Crystal  Symmetry  Case  Theory  Remark  Result  experimental value
Sn3SSe5  -  two-dimensional crystal, strained +2% along both in-plane axes  HSE03  doubtful  CBM depth below vacuum 5.21 eV  -
triclinic Sc-Nb-Au-Ag compound Sc2Nb2AuAg  P1, triclinic  ordered P1 structure  DFT (PBEsol)  doubtful: it includes the strain energy of another functional's geometry  energy relative to the Cm ordering 1.422 meV/atom  -
hexagonal CuTe (copper telluride)  P63/mmc, hexagonal  under 2.5 GPa  SevenNet-l3i5 (machine-learned potential)  -  atomic volume 24.6 Å³/atom  CuTe (Pmmn) at ambient pressure: volume 22.45 Å³/atom (diffraction)
monoclinic Ti-Pt-Zn compound Ti4PtZn  C2/m, monoclinic  -  SevenNet-0 (machine-learned potential)  -  atomic volume 16.2 Å³/atom  -
tetragonal BaCuIrAs2 (barium copper iridium arsenide)  I-4m2, tetragonal  -  DFT (r2SCAN)  -  formation energy from the elements -0.61 eV atom⁻¹  -
Pd2SeTe  -  sheet  AM05  doubtful  E_vac − E_F 4.89 eV  -
monoclinic ScAl6C2Te2  Pm, monoclinic  constrained to the ScRh6C2Te2 lattice  DFT (PBEsol)  -  average nearest-neighbor distance 2.181 Å; Al-site bond distance averaged over the first neighbor shell 2.196 Å  -
orthorhombic Ca2In2O5 (calcium indium oxide)  Ima2, orthorhombic  +1% biaxial strain parallel to (001)  DFT (r2SCAN)  -  electron effective mass 0.34 mₑ  -
MgSiO3  C2/m  +2% biaxial strain in the (001) plane  DFT (PBEsol)  doubtful  hole eff. mass (directional harmonic avg.) 4.227 mₑ  -
rhombohedral La2WO6 (lanthanum tungsten oxide)  R-3, rhombohedral  -  DFT (PBE)  -  lowest zone-centre optic mode frequency (negative when imaginary) 64.86 cm-1; mean high-frequency relative permittivity 3.876; n_avg (long-wavelength limit, mean over directions) 1.969; double refraction (n_e − n_o) 0.150  -
FeTe  -  sheet  SevenNet-0 (machine-learned potential)  without LO-TO splitting  highest phonon wavenumber at q = 0 (without LO–TO splitting) 258 cm-1  -
cubic Mg3Pd3As4 (magnesium palladium arsenide)  P-43m, cubic  uniaxial strain ∥ [111]: +0.8%  DFT (PBEsol)  -  atomic volume 20.9 Å³/atom  -
trigonal AlBN2  P3m1, trigonal  -2.4% biaxial strain parallel to (0001)  DFT (PBEsol)  -  atomic volume 7.9 Å³/atom  -
orthorhombic HfZrTi2O8 (hafnium zirconium titanium oxide)  Imm2, orthorhombic  -  DFT (PBEsol)  -  lattice constant a 6.669 Å; unit-cell parameter b 6.680 Å; c lattice constant 6.172 Å; calculated density 5.960 g/cm³; average nearest-neighbor distance 1.964 Å; smallest first-neighbour distance of hafnium 2.053 Å  -
tetragonal Sb2S2Te  I4/mmm, tetragonal  under 3 GPa  DFT (PBE)  -  atomic volume 24.4 Å³/atom  -
B1 FeO  -  +2.4% biaxial strain parallel to (111)  DFT (PBEsol)  -  density of states within about 0.2 eV of the Fermi energy 0.625 states/eV per atom; mean carrier speed at the Fermi energy 3.040 10⁵ m/s; spin polarization around the Fermi energy -99.45 %; largest on-site spin moment 3.543 Bohr magnetons; E(ε) − E(0) 6.404 meV/atom; ⟨σ_∥⟩ (tension positive) 4.436 GPa  FeO (Fm-3m): ordered moment 4.03 μB (for Fe, for the composition Fe₀.₉₉O, at 8 K, by neutron diffraction, on a powder)
tetragonal AlGaSb2 (aluminum gallium antimonide)  P4/mmm, tetragonal  -  PBE+D3  -  density of states within about 0.2 eV of the Fermi energy 0.557 states/eV per atom; mean carrier speed at the Fermi energy 8.460 10⁵ m/s  -
orthorhombic ZrTiV2Si4 (zirconium titanium vanadium silicide)  Pmmm, orthorhombic  -  PET-MAD-S 1.6 (machine-learned potential)  -  atomic volume 14.4 Å³/atom  -
orthorhombic TiMoN (titanium molybdenum nitride)  Cmmm, orthorhombic  -  PET-OMat-S (machine-learned potential)  -  formation energy from the elements -0.84 eV atom⁻¹  -
CrMn3Ge4  R3  -3.6% uniaxial strain along [0001]  DFT (PBE)  -  atomic volume 13.3 Å³/atom  -
rhombohedral InGa3P4 (indium gallium phosphide)  R3m, rhombohedral  biaxially strained by +3% in the (0001) plane, cell otherwise fixed  hybrid DFT (HSE06)  -  theoretical lowest direct bandgap 1.638 eV  -
Lu2GaAlO6  Cm  -  DFT (PBEsol)  -  formation energy from the elements -3.15 eV atom⁻¹  -
GaSb (gallium antimonide)  -  -  DFT (LDA)  -  shear modulus (VRH average) 33.28 GPa; isotropic Young's modulus in the Voigt–Reuss–Hill (VRH) scheme 83.48 GPa; second-order elastic constant C11 87.63 GPa; second-order elastic constant C12 41.09 GPa; second-order elastic constant C44 42.30 GPa; polycrystalline Poisson's ratio ν (Hill average) 0.254  shear modulus 35.4 GPa (zincblende, isotropic polycrystal average), Young's modulus 88 GPa (zincblende, isotropic polycrystal average), C11 88.39 GPa (298 K, ultrasonic wave velocities), C12 40.2 GPa (zincblende, 300 K), C44 43.3 GPa (cubic, 298 K), Poisson's ratio 0.31 (zincblende)
trigonal ZrCrN2 (zirconium chromium nitride)  P-3m1, trigonal  -  DFT (r2SCAN)  not the ground state  magnetic moment 0.62 μ_B/atom  -